DFT results

compound  space group  theory  shear modulus of a randomly oriented polycrystal [GPa]  isotropic Young's modulus [GPa]  ν_iso  elastic stiffness constant C11 [GPa]  elastic stiffness constant C12 [GPa]  elastic stiffness constant C13 [GPa]  lab value
CsCl-type TiCo  -  PBE0  111  267  0.204  284  83.1  83.1  shear modulus 54 GPa, Young's modulus 143 GPa, C11 203 GPa (rectangular parallelepiped resonance), C12 129 GPa (rectangular parallelepiped resonance)
α-BeH2  Ibam  hybrid DFT (HSE06)  25.9  57.7  0.116  46.0  0.3  1.9  -
Be2C  Fm-3m  HSE06+D3  270  578  0.0709  643  15.1  15.1  Young's modulus 343 GPa (cubic, 293 K), Poisson's ratio 0.1 (ceramic, 298 K, hot pressed, 92% dense, 90-96% pure)
LiGdF4  I41/a  DFT (r2SCAN)  31.6  84.2  0.332  116  56.5  64.5  -